With r²SCAN+U, we obtain for KFeMo2O8 in P-3m1 (element: Li) a mean lithium binding energy at interstitial sites of 2.72 eV, an average lithium insertion voltage of 2.72 V, a volumetric swelling on lithium uptake of -6.2 % and an E_hull of the Li-filled phase (that phase excluded from the hull) of 34 meV/atom.

With DD-r²SCANH with spin-orbit coupling, we obtain for cubic Ba4Sr5B6N12 in P-43m, cubic a DD-r2SCANH minimum direct gap minus fundamental gap of 0.00 eV.

With r2SCAN, we obtain for orthorhombic LaY2O4 in Cmcm, orthorhombic a formation energy from the elements of -3.55 eV/atom.

With r2SCAN, we obtain for rhombohedral Al2Ti3O2N4 in R-3m, rhombohedral a volume per atom of 10.2 Å³/atom.

With PBEsol, we obtain for Ti4C3As in P63/mmc a bulk modulus B of 215 GPa.

With r2SCAN, we obtain for the (01-15) rhombohedral HfV2C2 surface in R-3m, rhombohedral a vacuum work function of 4.12 eV.

Calculations on orthorhombic Hg2AlBr5 in C222_1, orthorhombic with HSEsol yield a calculated Eg^dir of 3.72 eV, a calculated band-gap energy (incl. SOC) of 3.62 eV, a calculated density of 4.48 g cm⁻³ and an energy relative to competing phases of 6 meV/atom.

Calculations on orthorhombic GaSiHS in Pnma, orthorhombic with HSE06 with spin-orbit coupling where it matters, at 300 K yield a HSE06 density-of-states hole mass mdh of 0.85 m0.

Calculations on Li in an interstitial position (Li_i) in rhombohedral neodymium aluminate with r²SCAN, against HSE06's band edges (remark: 4f levels left out) yield a donor ionisation energy (EC − ED) of 0.86 eV and a deepest defect level measured from the nearest band edge of 0.86 eV.

Calculations on monoclinic zinc metatitanate (ZnTiO3) in C2/m, monoclinic with HSE06 yield a magnetic moment per atom of 0.00 Bohr magnetons per atom.

With r2SCAN, we obtain for monoclinic Cr2Zr2SiO12 in C2/c, monoclinic a calculated density of 2.88 g cm⁻³, an energy relative to competing phases of 31 meV/atom and a cohesive energy of the solid of 6.00 eV/atom.

With RPBE, we obtain for the (0001) hexagonal Ti4Au2SiC2 surface in P6_3/mmc, hexagonal an O adsorption energy (RPBE) of 2.57 eV.

With HSE06+D3, we obtain for Cu3AsS4 in Pmn21 a calculated Eg^dir of 1.40 eV, a calculated band-gap energy (incl. SOC) of 1.40 eV, a calculated density of 4.65 g cm⁻³ and an energy relative to competing phases of -37 meV/atom. Experimentally, it has a smallest direct gap of 1.44 eV (optical and photocurrent spectra), a band gap of 1.28 eV (enargite) and a density of 4.45 g/cm³ (enargite).

Calculations on a neutral Br vacancy defect (Vac_Br) in rhombohedral Ag2Cd3Br8 in R-3m, rhombohedral with r²SCAN+rVV10 yield a net magnetic moment of the vacancy supercell relative to the pristine supercell of 1 μB.

With r2SCAN, we obtain for cubic Hf6Rh7Al16 in Fm-3m, cubic a magnetic moment per atom of 0.00 Bohr magnetons per atom.

Calculations on tetragonal BaMn2P2 in I4/mmm, tetragonal with r²SCAN, with HSE06's ε∞ yield an ω_max(Γ) with LO–TO splitting of 334 1/cm.